Simulation summary

AsB3O6 (C2) by LAK => calculated minimum direct band gap 5.497 eV
AlGaSb$_{2}$ (Cm), +2.4% biaxial strain in the (001) plane by HSE06@PBE => calculated minimum direct band gap 0.606 eV
Ca$_{4}$OPSb (I4mm) by PBE+D3(BJ) => calculated minimum direct band gap 1.313 eV
gallium(III) oxide (Ga$_{2}$O$_{3}$) (C2/c), on the lattice of Al2O3 by PBE0@PBE => calculated minimum direct band gap 5.234 eV [experiment: unstrained Ga2O3 (β, C2/m): smallest direct gap = 4.9 eV (ARPES)]
InGa2N3 (P63mc) by HSE06+D3(BJ) => calculated minimum direct band gap 1.735 eV
zirconium titanate (ZrTiO$_{4}$) (P$\bar{4}$m2) by r2SCAN => calculated minimum direct band gap 2.767 eV [experiment: ZrTiO4 (alloy, Pbcn): band gap = 3.65 eV (diffuse reflectance at room temperature)]
S$_{3}$Si$_{4}$Sn$_{4}$Te$_{9}$ (P1), on the lattice of Sn4Ge4Te9S3 by optB88-vdW => calculated minimum direct band gap 0.932 eV
Sr2AlSbO6 (Fm-3m) by PBE+D4 => calculated minimum direct band gap 1.432 eV
BTO (BaTiO$_{3}$) (Amm2) by LDA => calculated minimum direct band gap 2.450 eV [experiment: BaTiO3 (tetragonal, P4mm): smallest direct gap = 3.05 eV (single crystal, 298 K, from k^2 extrapolation, optical absorption edge)]
AlO$_{6}$Sb$_{2}$Sc (C2/m), on the lattice of Sb2FeAlO6 by PBEsol => calculated minimum direct band gap 1.459 eV
diphosphorus triselenide (P$_{2}$Se$_{3}$), sheet by HSEsol => calculated minimum direct band gap 2.870 eV
AsBInN (P$\bar{6}$m2) by LDA => calculated minimum direct band gap 0.658 eV
AuGaO3 (C2/c) by HSE06@PBE => calculated minimum direct band gap 3.303 eV
Ba$_{2}$O$_{6}$SnTi (P4/mmm) by PBE0 => calculated minimum direct band gap 4.193 eV
Mg$_{3}$O$_{8}$Zn$_{5}$ (P3m1), P3m1 order with 38% unlike pairs by HSE06 => calculated minimum direct band gap 3.162 eV
Ge2Bi2STe4 (Cm) by HSE06 => calculated minimum direct band gap 0.880 eV